With DFT (PBEsol), we obtain for fcc Ir a density of states within about 0.2 eV of the Fermi level of 0.973 states/eV per atom, a mean Fermi velocity of 7.486 10⁵ m/s, a Drude plasma energy (mean over directions) of 10.40 eV and a resistivity times mean free path, ρλ (mean over directions) of 3.760 10⁻¹⁶ Ω m². In the lab, Ir (Fm-3m) shows a product of resistivity and mean free path of 3.8 10⁻¹⁶ Ω m² (film, 295 K, by Fuchs' model, Fuchs-Sondheimer fit of resistivity against thickness). Calculations on Cu (Fm-3m) with DFT (PBE) yield a density of states within about 0.2 eV of the Fermi level of 0.298 states/eV per atom, a mean Fermi velocity of 10.91 10⁵ m/s, a shear modulus (Hill average) of 47.86 GPa, a Young's modulus (Hill average) of 128.3 GPa, an elastic constant C11 of 167.0 GPa and an elastic constant C12 of 117.4 GPa. In experiments on it, the shear modulus is 48.3 GPa (293 K, 99.9% purity), the Young's modulus is 124 GPa (bulk), the C11 is 169 GPa (fcc) and the C12 is 121 GPa (fcc, single crystal, 298 K). Calculations on Cu2GePAs (P4mm) with DFT (LDA) (remark: doubtful) yield a density of states within about 0.2 eV of the Fermi level of 0.364 states/eV per atom. With DFT (PBEsol), we obtain for Nb2TaCN2 (Immm) ((001) plane strained biaxially by +1.5%) a density of states within about 0.2 eV of the Fermi level of 0.443 states/eV per atom, an energy relative to the unstrained cell of 8.773 meV/atom and a mean in-plane stress, positive in tension of 8.760 GPa. With DFT (PBE), we obtain for ordered PdSe0.5Te0.5 (P-6m2) ((11-20) plane strained biaxially by -1%) a density of states within about 0.2 eV of the Fermi level of 0.548 states/eV per atom, an energy relative to the unstrained cell of 1.018 meV/atom and a mean in-plane stress, positive in tension of -0.829 GPa. With DFT (r2SCAN), we obtain for C15 ZrMo2 (Fd-3m) (+1.6% biaxial strain in the (001) plane, other dimensions held) a density of states within about 0.2 eV of the Fermi level of 0.531 states/eV per atom, an energy relative to the unstrained cell of 12.31 meV/atom and a mean in-plane stress, positive in tension of 6.406 GPa. With DFT (PBEsol), we obtain for NiSe (P4_2/mmc) (uniaxial strain ε = +1.5% along [001]) (remark: doubtful: the average over energy may be far from the value at the Fermi level itself, and can even change the other way) a density of states within about 0.2 eV of the Fermi level of 0.619 states/eV per atom. Calculations on ReW2Nb (P4mm) with DFT (PBE) yield a density of states within about 0.2 eV of the Fermi level of 0.493 states/eV per atom. With DFT (PBE), we obtain for InAlBi2 (Pmmm) a density of states within about 0.2 eV of the Fermi level of 0.446 states/eV per atom and a mean Fermi velocity of 9.688 10⁵ m/s. Calculations on IrPd5GeSi2 (Amm2) ((010) plane strained biaxially by -3%) with DFT (PBE) yield a density of states within about 0.2 eV of the Fermi level of 0.345 states/eV per atom, an energy relative to the unstrained cell of 8.557 meV/atom and a mean in-plane stress, positive in tension of -3.579 GPa. With DFT (PBE), we obtain for Sb2Al2P3As (Amm2) (lattice fixed to that of Ga2Al2P3As) a density of states within about 0.2 eV of the Fermi level of 0.371 states/eV per atom. With PBE+D3(BJ), we obtain for TaScSe2Te2 (P3m1) (uniaxial strain ε = -1% along [11-20]) (remark: doubtful: the k-mesh, or the interpolation on it, may be too coarse) a density of states within about 0.2 eV of the Fermi level of 0.644 states/eV per atom.